PuCl₃ (plutonium chloride) (space group P6₃/m) by r2SCAN (remark: doubtful) => density of states within about 0.2 eV of the Fermi level 1.197 states/eV per atom, spin polarisation near the Fermi level 100 %
Ca-Al-Sn compound Ca₃Al₄Sn₂ (space group P31m) by r2SCAN => lattice constant a 7.372 Å, lattice constant c 4.545 Å
Zr₂RuPt₃Si₄ (zirconium ruthenium platinum silicide) (space group P4̄m2), neutral Ru-on-Pt antisite defect (RuPt) (4-fold site), 30-atom supercell, referenced to the pure elements by PET-OMat-S (machine-learned potential) => formation energy 0.71 eV
Ba-Ag-Zn compound BaAgZn₂ (space group R3m) by PBEsol => density of states within about 0.4 eV of the Fermi level 0.594 states/eV per atom
Ga8 S1 Se6 Te1 (space group P3m1), neutral Se vacancy (VSe) (site 5 of 6), 48-atom supercell, referenced to the pure elements by r2SCAN+D3(BJ) => formation energy 3.28 eV
Cr₂GaC MAX phase by r2SCAN+rVV10 => density of states within about 0.4 eV of the Fermi level 0.804 states/eV per atom
CuSiO3 (space group Pmma), Li substituting for Si, 25% Li by r2SCAN+D3(BJ) (remark: not the ground state; doubtful: the moment doesn't fit the electron count, so bands are partly filled on this k-mesh) => calculated widest gap near the Fermi level 2.639 eV, calculated gap between filled and empty levels 0.000 eV; vs experimental value: undoped CuSiO3 (dehydrated dioptase, R-3): band gap = 3.52 eV (powder, 300 K, UV-VIS reflectance)
In4N2PAs (space group P3m1), neutral N vacancy (site 2 of 2), 32-atom cell by HSE06 => density of states within about 0.4 eV of the Fermi level 0.124 states/eV per atom
Ti₂MoP₂ (titanium molybdenum phosphide) (space group P4/mbm) by LDA => density of states within about 0.4 eV of the Fermi level 0.601 states/eV per atom
CaNiPt₃O₈ (calcium nickel platinum oxide) (space group R3̄m), neutral O vacancy (VO) (next to 1 Ni and 2 Pt), 26-atom supercell, referenced to the pure elements by r2SCAN+rVV10 (remark: doubtful: it includes the strain energy of another functional's geometry) => formation energy 2.89 eV
Sr3Cd2P4 (space group C2/m), Si substituting for P (8-fold site), 1 in 16 by r2SCAN+D3(BJ)-ATM (remark: doubtful: the moment doesn't fit the electron count, so bands are partly filled on this k-mesh) => net spin moment of the cell 0.556 μB, largest spin moment on one atom 0.107 μB
Nb-Cr-Al compound Nb₂Cr₃Al (space group R3̄m), neutral Al-on-Nb antisite defect (AlNb), 24-atom supercell, referenced to the pure elements by PET-OMat-S (machine-learned potential) => formation energy 0.46 eV
La₄AuBr₅ (lanthanum gold bromide) (space group C2/m) by PBEsol => volume 32.7 Å³/atom
Cs2 O5 Se2 (space group P1), neutral Cs vacancy (VCs) (7-fold site), 27 atoms/cell by r2SCAN => calculated widest gap near the Fermi level 3.839 eV, calculated gap between filled and empty levels 0.026 eV
Pb-Ga-Sn compound Pb₇GaSn (space group P312) by r2SCAN => density 10.20 g/cm³, mean distance to the nearest neighbour 3.377 Å, lattice constant a 6.050 Å, lattice constant c 8.417 Å, mean distance from Sn to its 12 nearest neighbours 3.439 Å, mean distance from Ga to its 12 nearest neighbours 3.432 Å
Y3Co2Al9 (space group Immm) by LDA => density of states within about 0.4 eV of the Fermi level 0.440 states/eV per atom
La-Co-Bi compound La₄CoBi₂ (space group I4/mmm), (100) face, 7.4 Å thick film by HISS => calculated band gap 0.00 eV
Pt1 S5 Se3 Sn3 (space group Pm), N replacing S (NS) (site 1 of 5), 1/10 substitution by PET-OMat-S+D3(BJ) (machine-learned potential) => substitution energy 2.57 eV
GaAl4As4Sb (space group Cm) by r2SCAN => volume 24.1 Å³/atom
Y-Cu-Ag-Al compound Y₃CuAg₂Al₃ (space group P6̄2m) by LDA (remark: doubtful: it includes the strain energy of another functional's geometry) => formation energy -0.48 eV/atom
LiTlSe₂ (lithium thallium selenide) (space group I4̄2d), (110) face, 6.3 Å thick film by HSE06 => mean distance to the nearest neighbour 2.531 Å, distance between the film's outermost nuclei 4.496 Å, shortest distance between two atoms 2.483 Å
Ba₂NiF₆ (barium nickel fluoride), slab cut parallel to the (0001) plane, film thickness ~9 Å, plane indexed on the ordered lattice, Pb replacing the outermost Ba atoms by PBEsol+DMFT => largest lasting moment of a d shell in the paramagnet 1.922 μB, largest instantaneous moment of a d shell 1.942 μB
W₄B₃ (tungsten boride) (space group C2/m) by r2SCAN => volume 11.5 Å³/atom
Zr₅C₄ (zirconium carbide) (space group R3̄m) by HSE06 => calculated band gap 0.00 eV